Crystal; Space group; Case; Theory; Remark; Result; experiment
cesium sodium hydride CsNa2H3; Immm; substitutional Pb on the Na site, 1/18 substitution; DD-RSH-CAM; -; "calculated gap between filled and empty levels 2.667 eV; net spin moment of the cell 1 μB; largest spin moment on one atom 0.063 μB"; -
CsP2S7V; C2; substitutional Sb on the P site, 1/6 substitution; PBEsol; -; calculated gap between filled and empty levels 0.030 eV; -
barium chromium oxide Ba5Cr5O14; P-3m1; -; HSE06; not the ground state; "calculated gap between filled and empty levels 1.785 eV; largest spin moment on one atom 2.541 μB"; ordered moment = 1.4 μB (5-layer polytype, for Cr, 5 K, neutron powder diffraction)
MgAl2O4; Cmcm; C substituting for O (next to 3 Al), 4.17% C; BLYP; -; calculated gap between filled and empty levels 0.782 eV; -